Computed values

| compound | space group | case | theory | remark | result | experiment |
|---|---|---|---|---|---|---|
| Hf4InB2P | P-6m2 | - | r²SCAN+D3(BJ)+SOC | - | average volume per atom 17.3 Å3/atom | - |
| xenon(II) fluoride (XeF2) | I4/mmm | at 4 GPa | PET-OMAD-S+D3(BJ) (machine-learned potential) | - | average volume per atom 17.3 Å3/atom | - |
| LiSb3Si2 | Imm2 | - | r²SCAN | - | density 4.245 g/cm3; average nearest-neighbor distance ⟨dNN⟩ 2.578 angstrom; lattice parameter a 4.193 angstrom; length of lattice vector b 12.81 angstrom; c-axis lattice parameter 6.242 angstrom; mean distance d_avg of the 4 nearest atoms from the Sb site 2.630 angstrom | - |
| Li3O4Rh | Cmmm | +2% biaxial strain in the (010) plane, other dimensions held | PBEsol | - | calculated energy band gap 0.36 eV | - |
| Ir2MgY2 | Immm | at 1.5 GPa | r²SCAN | without LO-TO splitting | highest optical phonon frequency at Γ 331 cm⁻¹ | - |
| ceria (cerium(IV) oxide) | - | - | LDA+U | - | average volume per atom 13.2 Å3/atom | volume 13.20 Å³/atom (diffraction) |
| IrPtW2 | Amm2 | - | PBEsol | - | compression modulus 338 GPa | - |
| ordered chalcopyrite zinc tin diphosphide | - | - | PET-OMat-S+D3(BJ) (machine-learned potential) | - | average volume per atom 22.3 Å3/atom | - |